* CuGaTe2 (copper gallium telluride) [R-3m, #166], (11-20)-oriented surface, thickness t = 6.1 Å: DFT-PBE calculated electronic band gap 0.00 eV; vs experiment: bulk CuGaTe2 (phase not stated): band gap = 1.23 eV (298 K, direct)
* (10-10) 1T-platinum ditelluride surface, thickness t = 10.5 Å: AM05 calculated electronic band gap 0.00 eV; vs experiment: PtTe2 (1T monolayer, P-3m1): band gap = 0.51 eV (monolayer, film, scanning tunneling spectroscopy)
* VTiSi4 [F222, #22]: DFT-r2SCAN length of lattice vector a 4.664 angstrom, b-axis length 8.086 angstrom, lattice parameter c 8.412 angstrom, crystal density 4.421 g/cm3, mean nearest-neighbour distance 2.486 angstrom, average distance between Ti and its 10 nearest neighbours 2.620 angstrom
* Li2SnN2 [P-3m1], (10-11) surface, 5.1 Å film: PW91 VBM depth below vacuum 3.71 eV
* Co3NiSi8 [C2/m], neutral Co vacancy (site 1 of 2), 36-atom cell: DFT-r2SCAN density of states within about 0.4 eV of the Fermi energy 0.226 states/eV per atom
* ordered Zn2Ge0.5Si0.5O4 [I-4, #82], neutral Cu at an interstitial site, 28 atoms per supercell, pure elements as reference: PBE+D3(BJ) (remark: doubtful: it includes the strain energy of another functional's geometry) energy of formation 3.85 eV
* wurtzite gallium phosphide: DFT-PBE average volume per atom 20.9 Å³/atom; vs experiment: GaP (F-43m): volume = 20.24 Å³/atom (diffraction)
* ordered W0.25Mo0.75S2 [Imm2, #44]: HSEsol calculated width of the largest electronic gap close to E_F 1.416 eV, calculated ε(lowest unoccupied) − ε(highest occupied) 1.416 eV
* (11-20) ordered Sn0.25Ge0.75 surface [R3m, #160], 8.5 Å thick hydrogen-passivated film: DFT (LDA) EA 4.07 eV
* Ge2SiN4 [Cc, #9], neutral Ge vacancy defect (site 1 of 2), 28 atoms per supercell, pure elements as reference: DFT-PBEsol (remark: doubtful: it includes the strain energy of another functional's geometry) energy of formation 8.52 eV
* AlGaAsN [Cm, #8]: DFT-PBEsol GaAlN2–GaAlAs2 mixing energy (P3m1 endmembers as reference) 158.0 meV per atom
* CrPS4 [C2/m], sheet, 2 layers: DFT (LDA) VBM depth below vacuum 5.60 eV